DFT results

| crystal | space group | case | theory | remark | computed electronic band gap [eV] | lab value |
|---|---|---|---|---|---|---|
| GePtZr2 | - | (010)-oriented slab, film thickness ~8 Å, plane indexed on the ordered lattice, Au replacing the outermost Pt atoms | DFT-HSE06 | - | 0.00 | - |
| RhAu4 | I4/m | - | r²SCAN+SOC | - | 0.00 | - |
| tetragonal Ca2CuSb | I4/mmm | - | DFT-HSE06 | doubtful: the gap is so narrow that the bands may be crossed or inverted | 0.05 | - |
| cubic BFe2Rh6 | Fm-3m | - | DFT-r2SCAN | - | 0.00 | - |
| Zr6PtPd | I4/mmm | (100) surface, 7.0 Å film | DFT-PBEsol | - | 0.00 | - |
| orthorhombic Al3Cu12Ti | Fmm2 | - | DFT-PBEsol | - | 0.00 | - |
| tetragonal GaIn2Zr | I4/mmm | (100) slab, 6.1-Å-thick slab | DFT-HSE06 | - | 0.00 | - |
| orthorhombic Al2Au2U | Cmme | - | DFT-HSE06 | not the ground state | 0.00 | - |
| monoclinic Cd2Te3Zn | C2 | (100) slab, 13.5-Å-thick slab | DFT-HSE06 | - | 2.11 | - |
| triclinic Cu3Nb2O8 | P-1 | - | DFT-HSE06 | not the ground state | 2.92 | Cu3Nb2O8 (P-1): band gap = 2.5 eV (film, 145 nm, 295 K, UV-vis absorption edge) |
| Ca2Ir2InSn3 | Cm | - | DFT-HSE06 | - | 0.00 | - |
| trigonal NiSe (nickel selenide) | P-3m1 | 2D sheet, 1 monolayer | DFT-r2SCAN | - | 0.00 | - |
| orthorhombic Fe2O6SrZr | Pmn2_1 | (010) slab, 11.0-Å-thick slab | DFT-HSE06 | not the ground state; doubtful: the cells may be in different spin or electronic states, so their differences needn't come from the stated change | 0.70 | - |
| ZrPdGe | Pnma | - | optB88-vdW | - | 0.00 | - |
| rhombohedral AgAu8Zn6 | R-3 | (10-11) slab, 11.9-Å-thick slab | DFT-HSE06 | - | 0.00 | - |
| tetragonal Al2As4SiZn | I-42m | - | DFT-r2SCAN | - | 1.64 | - |